Computed values

Q: What does r²SCAN give for Ca4Ag3Sn [R-3m]?
A: The Fermi-level density of states g(EF) in the presence of SOC is 0.44 per eV per atom.

Task: estimate the r²SCAN result for La2MgCu [P4/mmm].
Answer: ρλ figure of merit along the worst transport axis 16.2 ×10⁻¹⁶ Ω m²

Task: estimate the r²SCAN result for Rh3Zn4 [R-3].
Answer: ρλ figure of merit along the worst transport axis 16.9 ×10⁻¹⁶ Ω m²

Q: What does r²SCAN+rVV10 give for NbPtSe5 [Cmcm]?
A: The Fermi-level density of states g(EF) in the presence of SOC is 0.19 per eV per atom.

Q: What does r²SCAN+U+rVV10 give for Na2MnI2Br2 [Cmmm]?
A: The mean net atomic charge of Na from Bader analysis is 0.87 e, the mean net atomic charge of Mn from Bader analysis is 1.27 e, the mean net atomic charge of I from Bader analysis is -0.68 e and the mean net atomic charge of Br from Bader analysis is -0.82 e.

Q: What does r²SCAN give for Ce4TiO4Te4 [C2/m]?
A: The volume magnetization μ0M is 0.15 T and the spin polarization at the Fermi level is 100 %.

Task: estimate the r²SCAN result for FeNi2ZnN [P4/mmm].
Answer: 450 nm reflectance 37 %, 550 nm reflectance 41 %, 633 nm reflectance 45 % and 650 nm reflectance 47 %

Q: What does r²SCAN+U+rVV10 give for C20H28CoNa2O26 [P-1]?
A: The minimum H–O interatomic distance is 0.97 Å, the minimum H–C interatomic distance is 1.08 Å, the minimum C–O interatomic distance is 1.22 Å, the dNN(C–C) is 1.39 Å, the minimum Co–O interatomic distance is 2.04 Å and the minimum Na–O interatomic distance is 2.28 Å.

Task: estimate the r²SCAN+rVV10 result for Cs7Np3O6Cl12 [I-43d].
Answer: volume 29 Å3/atom

Task: estimate the r²SCAN result for Er2ZrS5 [Pnma].
Answer: hole effective mass along [001] 0.54 m₀, hole effective mass along the b axis 0.84 m₀ and a-axis hole effective mass 0.92 m₀

Q: What does r²SCAN+rVV10 give for CsK2BiCl6 [C2/c]?
A: The volume is 31 Å3/atom.
As measured, it has a volume of 31.78 Å³/atom (diffraction).

Task: estimate the r²SCAN result for Sr3Ni4In4 [I-43m].
Answer: ⟨V_Bader⟩(Sr) 20.3 Å³, ⟨V_Bader⟩(Ni) 17.1 Å³ and ⟨V_Bader⟩(In) 29.6 Å³

Task: estimate the r²SCAN+rVV10 result for C6H14N4O6Zn [P-1].
Answer: mean net atomic charge of Zn from Bader analysis 1.39 e, mean net atomic charge of C from Bader analysis 1.22 e, mean net atomic charge of O from Bader analysis -1.28 e, mean net atomic charge of N from Bader analysis -1.32 e and mean net atomic charge of H from Bader analysis 0.30 e

Q: What does r²SCAN give for ScMg8Pt6 [R-3]?
A: The formation energy is -0.8 eV atom⁻¹.

Task: estimate the r²SCAN result for Cu3Au2Zn6 [Imm2].
Answer: ε″ (interband, 3 eV) 13 and ε″ (interband, 5 eV) 4.9

Q: What does GW (G₀W₀@HSE06) give for CrV2S4 [C2/m]?
A: The calculated direct band gap is 1.19 eV, the calculated band gap in the presence of spin-orbit coupling is 0.99 eV, the Z factor at the valence band edge is 0.72 and the quasiparticle weight at the conduction band minimum is 0.72.